Sr7Al16GeSi16O64 [P1] by PBEsol → formation energy -2.99 eV per atom
hexagonal Bi₂Ge₂Te₅ by r2SCAN+rVV10 → formation energy -0.15 eV per atom; vs experiment: formation enthalpy = -210 kJ/mol (powder, 298 K, EMF of concentration cells)
indium tin bromide InSnBr₃ [R3c] by r2SCAN → formation energy -0.78 eV per atom
lithium zinc orthogermanate [Pc] by r2SCAN+rVV10 → formation energy -2.08 eV per atom
MgIn₂GeN₄ [I4̄2m] by r2SCAN → formation energy -0.37 eV per atom
HoBi [Fm-3m] by r2SCAN → formation energy -1.09 eV per atom; vs experiment: formation enthalpy = -224 kJ/mol (powder, 298 K, high-temperature direct synthesis calorimetry)
Zr-Pd-Zn compound ZrPdZn [P6₃/mmc] by r2SCAN → formation energy -0.60 eV per atom
MnSnI4 [P2/c] by r2SCAN+U+rVV10 → formation energy -0.68 eV per atom
Sr-Mg-In compound SrMg₂In₂ [I4/mmm] by r2SCAN → formation energy -0.38 eV per atom
CuCo2S4 [Fd-3m] by r2SCAN → formation energy -0.52 eV per atom
dinickel boride [I4/mcm] by r2SCAN → formation energy -0.29 eV per atom; vs experiment: formation enthalpy = -0.22 eV/atom (tetragonal, 298 K)
olivine-type sodium lutetium germanate by HSE06 → formation energy -2.54 eV per atom